| crystal | space group | case | theory | remark | highest phonon wavenumber at q = 0 (without LO–TO splitting) [cm⁻¹] | experiment |
|---|---|---|---|---|---|---|
| monoclinic nickel diphosphide | - | +3% equibiaxial strain in (010), other strain components zero | PET-OMat-S (machine-learned potential) | without LO-TO splitting | 423 | - |
| tetragonal TiW₄ | I4/m | - | EAM (force field) | without LO-TO splitting | 290 | - |
| cubic AlIn₃Te₄ | Pm-3m | - | DFT (PBEsol) | without LO-TO splitting | 132 | - |
| monoclinic Ca₂HfP₃SbZr | Pm | at 4 gigapascals | PET-MAD-S 1.6 (machine-learned potential) | without LO-TO splitting | 333 | - |
| hexagonal Hg₃Pt₂Sr | P6/mmm | +3.38% shear, axes [0001] and [11-20] | DFT (r2SCAN) | without LO-TO splitting | 170 | - |
| hexagonal AsBiSc₂ | P6₃/mmc | at 1.5 gigapascals | hybrid DFT (HSE06) | without LO-TO splitting | 267 | - |
| Mg2CdHg4Se7 | R3m | - | PET-OMat-S+D3(BJ) (machine-learned potential) | without LO-TO splitting | 295 | - |
| hexagonal Al₂CTi₆ | P-62m | - | hybrid DFT (HSE06) | without LO-TO splitting | 591 | - |
| Mn2PtSn | F-43m | - | optPBE-vdW | not the ground state; without LO-TO splitting | 191 | - |
| trigonal As₄BGaIn₂ | P3m1 | - | DFT (r2SCAN) | without LO-TO splitting | 593 | - |
| orthorhombic AlAs₄B₂Ga | Amm2 | - | DFT (PBEsol) | without LO-TO splitting | 608 | - |
| BN | F-43m | -1% uniaxial strain along [001] | r2SCAN+D3(BJ) | without LO-TO splitting | 1066 | unstrained BN (zinc blende (cubic), F-43m): highest zone-centre phonon 1056 cm⁻¹ (Raman scattering) |
| cubic In₂Ni | Fm-3m | - | hybrid DFT (HSE06) | without LO-TO splitting | 178 | - |
| GaAl2PAs2 | I-4m2 | +1% uniaxial strain along [001] | DFT (PBEsol) | without LO-TO splitting | 413 | - |
| hexagonal AsBO₃Sr₃ | P6₃/mmc | - | PET-OMAD-S+D3(BJ) (machine-learned potential) | without LO-TO splitting | 1246 | - |
| cubic InMgPt | F-43m | - | DFT (PBEsol) | without LO-TO splitting | 235 | - |